corundum-type Ti2O3 (R-3c) by DFT (PBEsol) → mean atomic volume 10.2 Å³/atom; vs measured: volume 10.44 Å³/atom (diffraction)
GaNb₄N₃ (P6₃/mmc) by DFT (r2SCAN) → mean atomic volume 12.4 Å³/atom
CaCO3 (C2) by DFT (r2SCAN) → mean atomic volume 12.5 Å³/atom; vs measured: volume 12.37 Å³/atom (diffraction)
Cs₃MoO₄ (P1̄) by r2SCAN+U → mean atomic volume 22.7 Å³/atom
CsInBi₂Sb₂ (Pnma) by DFT (r2SCAN) → mean atomic volume 40.4 Å³/atom
Re₈CuAl₅ (P4/mmm) by DFT (r2SCAN) → mean atomic volume 14.0 Å³/atom
Mg₂Fe₃GeSi₂N₈ (P1) by DFT (r2SCAN) → mean atomic volume 11.0 Å³/atom
MgSb₂ (Immm) by r2SCAN+rVV10 → mean atomic volume 25.9 Å³/atom
ScTi₆Sn₄ (R3̄m) by DFT (r2SCAN) → mean atomic volume 19.8 Å³/atom
CsTl₄Al₅Ge₅O₂₀ (P4̄) by hybrid DFT (HSE06) → mean atomic volume 18.9 Å³/atom
InAlMoO6 (Pbcn) by r2SCANh → mean atomic volume 10.6 Å³/atom
cubic scandium(III) oxide (Ia3̄) by DFT (r2SCAN) → mean atomic volume 11.9 Å³/atom; vs measured: volume 11.89 Å³/atom (296 K, diffraction)
Ti2B3O8 (C2) by r2SCAN+U → mean atomic volume 8.3 Å³/atom
GaBCH₃F₃ (P3̄m1) by r2SCAN+D4 → mean atomic volume 14.2 Å³/atom
ordered PtSnSe₀.₅S₀.₅ (P2₁) by DFT (r2SCAN) → mean atomic volume 20.3 Å³/atom
alpha-mercurous molybdate by r2SCAN+rVV10 → mean atomic volume 15.9 Å³/atom